Computed values

When Ga4N3As (space group P3m1, No. 156) (uniaxial strain ∥ [1-100]: +3%) is calculated with r2SCAN, the lattice constant a is 3.430 Å, the lattice constant c is 11.20 Å, the density is 5.876 g/cm³, the mean distance to the nearest neighbour is 2.006 Å, the shortest distance from As to its first shell of neighbours is 2.292 Å and the longest distance from As to its first shell of neighbours is 2.462 Å. When In2LiNaSe4 (space group I-4, No. 82) is calculated with r2SCAN, the lattice constant a is 6.317 Å, the lattice constant c is 11.47 Å, the density is 4.177 g/cm³ and the mean distance to the nearest neighbour is 2.625 Å. When NbW4MoC6 (space group P-6m2) is calculated with r2SCAN, the lattice constant a is 2.931 Å, the lattice constant c is 17.05 Å, the density is 13.04 g/cm³ and the mean distance to the nearest neighbour is 2.195 Å. When CaMg2Sb2 (space group P-3m1) (+1% biaxial strain in the (0001) plane) is calculated with PBEsol, the lattice constant a is 4.689 Å, the lattice constant c is 7.414 Å, the density is 3.907 g/cm³, the mean distance to the nearest neighbour is 2.939 Å, the shortest distance from Ca to its first shell of neighbours is 3.245 Å and the longest distance from Ca to its first shell of neighbours is 3.245 Å. Experiment gives unstrained CaMg2Sb2 (Al2CaSi2 type, P-3m1) a density of 3.95 g/cm³ (direct density measurement). Experiment gives unstrained CaMg2Sb2 (CaAl2Si2 type, trigonal, P-3m1) a = 4.66, c = 7.58 Å (literature diffraction). We ran r2SCAN on HfSH2 (space group R3m, No. 160) and found that its lattice constant a is 3.409 Å, its lattice constant c is 12.97 Å, its density is 8.115 g/cm³ and its mean distance to the nearest neighbour is 2.115 Å. We ran r2SCAN on AuTlI2 (space group C2/m, No. 12) (uniaxial strain ∥ [001]: -0.5%) (remark: doubtful: two programs disagree under PBEsol) and found that its lattice constant a is 9.633 Å. When SrPbCu2O2S2 (space group P3m1) is calculated with r²SCAN+rVV10, the lattice constant a is 3.794 Å, the lattice constant c is 11.54 Å, the density is 5.983 g/cm³ and the mean distance to the nearest neighbour is 2.121 Å. When HgPtHf (space group P2_1/m, No. 11) is calculated with r2SCAN, the lattice constant a is 4.756 Å, the lattice constant b is 5.748 Å, the lattice constant c is 4.754 Å, the density is 16.95 g/cm³, the mean distance to the nearest neighbour is 2.787 Å and the mean distance from Hg to its 12 nearest neighbours is 3.060 Å. We ran r²SCAN+D3(BJ) on 1T-PdSe2 (space group P-3m1) (at 4 GPa) and found that its lattice constant a is 3.714 Å, its lattice constant c is 4.695 Å, its density is 7.827 g/cm³, its mean distance to the nearest neighbour is 2.504 Å, its shortest distance from Pd to its first shell of neighbours is 2.504 Å and its longest distance from Pd to its first shell of neighbours is 2.504 Å. In experiments on PdSe2 (distorted pyrite-type orthorhombic, Pbca) at ambient pressure, the density is 6.77 g/cm³. When Ta4Zr4SiGe3 (space group Amm2, No. 38) is calculated with PBEsol, the lattice constant a is 5.424 Å, the lattice constant b is 5.423 Å, the lattice constant c is 14.76 Å, the density is 10.21 g/cm³ and the mean distance to the nearest neighbour is 2.747 Å. When chalcopyrite SnCdP2 (space group I-42d, No. 122) is calculated with HSE06, the lattice constant a is 5.933 Å, the lattice constant c is 11.59 Å, the density is 4.772 g/cm³, the mean distance to the nearest neighbour is 2.534 Å and the mean distance from Cd to its 4 nearest neighbours is 2.581 Å. In experiments on it, a = 5.9 Å and the density is 4.86 g/cm³ (chalcopyrite, from lattice constants). We ran r²SCAN+D3(BJ) on BiAsSe (space group C2/m, No. 12) (P = 2 GPa) and found that its lattice constant a is 5.666 Å, its lattice constant b is 5.619 Å, its lattice constant c is 9.898 Å, its density is 7.650 g/cm³, its mean distance to the nearest neighbour is 2.686 Å and its shortest distance from As to its first shell of neighbours is 2.454 Å. When AlZnCa4 (space group P4/mmm, No. 123) is calculated with r2SCAN, the lattice constant a is 3.717 Å, the lattice constant c is 13.38 Å, the density is 2.270 g/cm³ and the mean distance to the nearest neighbour is 3.192 Å. We ran HSE06 on HgCd2SeS2 (space group Imm2, No. 44) and found that its lattice constant a is 4.234 Å, its lattice constant b is 4.234 Å, its lattice constant c is 17.92 Å, its density is 5.877 g/cm³, its mean distance to the nearest neighbour is 2.575 Å and its mean distance from S to its 4 nearest neighbours is 2.562 Å. We ran r2SCAN on La2AgCu (space group Fm-3m) and found that its lattice constant a is 7.478 Å, its density is 7.135 g/cm³ and its mean distance to the nearest neighbour is 3.238 Å. When Al4Cu3Ru (space group P4/mmm, No. 123) is calculated with r2SCAN, the lattice constant a is 3.043 Å, the lattice constant c is 11.27 Å, the density is 6.360 g/cm³ and the mean distance to the nearest neighbour is 2.554 Å. When PbZnCu2Se4 (space group I-4, No. 82) (P = 2 GPa) is calculated with r2SCAN, the lattice constant a is 5.699 Å, the lattice constant c is 11.42 Å, the density is 6.407 g/cm³, the mean distance to the nearest neighbour is 2.427 Å, the shortest distance from Se to its first shell of neighbours is 2.376 Å and the longest distance from Se to its first shell of neighbours is 2.699 Å. We ran r2SCAN on PbN3Cl (space group P2_1/m, No. 11) (uniaxial strain ∥ [001]: +1.6%) and found that its lattice constant a is 5.409 Å, its lattice constant b is 4.210 Å, its lattice constant c is 7.720 Å, its density is 5.474 g/cm³, its mean distance to the nearest neighbour is 1.844 Å and its shortest distance from Cl to its first shell of neighbours is 2.959 Å. When CoIrMnSi (space group F-43m, No. 216) (P = 12 GPa) is calculated with r2SCAN, the lattice constant a is 5.739 Å, the density is 11.74 g/cm³, the mean distance to the nearest neighbour is 2.485 Å and the mean distance from the Si site to its 8 nearest neighbours is 2.485 Å. We ran r²SCAN+D3(BJ) on CH5NO2 (space group Pc, No. 7) (P = 1 GPa) and found that its lattice constant a is 3.501 Å, its lattice constant b is 4.601 Å, its lattice constant c is 8.939 Å, its density is 1.454 g/cm³, its mean distance to the nearest neighbour is 1.099 Å and its shortest distance from C to its first shell of neighbours is 1.106 Å. In the lab, CH5NO2 (Pc) shows a = 3.775, b = 4.674, c = 9.095 Å (single crystal, 200 K, single-crystal X-ray diffraction, on the paper's own axes). We ran r2SCAN on Ca3SnF2 (space group Cmcm) (+1.6% biaxial strain in the (001) plane) and found that its lattice constant a is 9.119 Å, its lattice constant b is 11.80 Å, its lattice constant c is 5.214 Å, its density is 3.279 g/cm³, its mean distance to the nearest neighbour is 2.471 Å and its shortest distance from F to its first shell of neighbours is 2.293 Å. We ran r2SCAN on PdS (space group P4_2/mmc, No. 131) and found that its lattice constant a is 3.497 Å, its lattice constant c is 6.163 Å, its density is 6.103 g/cm³, its mean distance to the nearest neighbour is 2.330 Å and its mean distance from Pd to its 4 nearest neighbours is 2.330 Å. In experiments on PdS (tetragonal, P42/m), the density is 6.6 g/cm³ (298.15 K). When ZnRu2Mo (space group Fm-3m, No. 225) (P = 10 GPa) is calculated with r2SCAN, the lattice constant a is 6.002 Å, the density is 11.17 g/cm³, the mean distance to the nearest neighbour is 2.599 Å and the mean distance from the Mo site to its 8 nearest neighbours is 2.599 Å. We ran r2SCAN on InSc2YN4 (space group Pmm2, No. 25) (-2% (010) biaxial strain) and found that its lattice constant a is 3.225 Å, its lattice constant b is 4.727 Å, its lattice constant c is 6.439 Å, its density is 5.915 g/cm³, its mean distance to the nearest neighbour is 2.244 Å and its shortest distance from Sc to its first shell of neighbours is 2.206 Å. We ran r2SCAN on AlMoW2 (space group Ama2, No. 40) and found that its lattice constant a is 4.984 Å, its lattice constant b is 7.004 Å, its lattice constant c is 7.004 Å, its density is 13.33 g/cm³ and its mean distance to the nearest neighbour is 2.551 Å. When InSiTe3 (space group P-31m, No. 162) is calculated with r²SCAN+rVV10, the lattice constant a is 7.076 Å, the lattice constant c is 7.212 Å, the density is 5.582 g/cm³ and the mean distance to the nearest neighbour is 2.570 Å. When TaMnRh2 (space group P4/mmm) is calculated with PBEsol, the lattice constant a is 3.863 Å, the lattice constant c is 3.725 Å, the density is 13.20 g/cm³, the mean distance to the nearest neighbour is 2.683 Å and the mean distance from Rh to its 12 nearest neighbours is 2.699 Å. When ordered VW0.5Mo0.5 (space group Fm-3m, No. 225) (P = 1.5 GPa) is calculated with r2SCAN, the lattice constant a is 6.110 Å, the density is 11.11 g/cm³, the mean distance to the nearest neighbour is 2.646 Å, the shortest distance from W to its first shell of neighbours is 2.646 Å, the longest distance from W to its first shell of neighbours is 2.646 Å and the change in volume is -0.597 %. When Ni4CaO8 (space group R-3m, No. 166) is calculated with PBEsol, the lattice constant a is 5.653 Å, the lattice constant c is 16.48 Å, the density is 4.399 g/cm³, the mean distance to the nearest neighbour is 1.919 Å and the mean distance from O to its 3 nearest neighbours is 1.899 Å. We ran HSE06 on Ba2Te2SeS (space group P1, No. 1) (-2.4% (001) biaxial strain) and found that its lattice constant a is 5.065 Å, its lattice constant b is 5.522 Å, its lattice constant c is 8.986 Å, its density is 4.929 g/cm³, its mean distance to the nearest neighbour is 2.772 Å and its shortest distance from Ba to its first shell of neighbours is 3.241 Å. We ran r2SCAN on CaHfNi2 (space group P4/mmm) and found that its lattice constant a is 3.225 Å, its lattice constant c is 6.878 Å, its density is 7.800 g/cm³ and its mean distance to the nearest neighbour is 2.757 Å. We ran PBEsol on CsHF (space group C2/m) (+0.75% uniaxial strain along [100]) and found that its lattice constant a is 5.878 Å, its lattice constant b is 5.822 Å, its lattice constant c is 8.539 Å, its density is 3.689 g/cm³, its mean distance to the nearest neighbour is 1.984 Å and its shortest distance from H to its first shell of neighbours is 0.773 Å.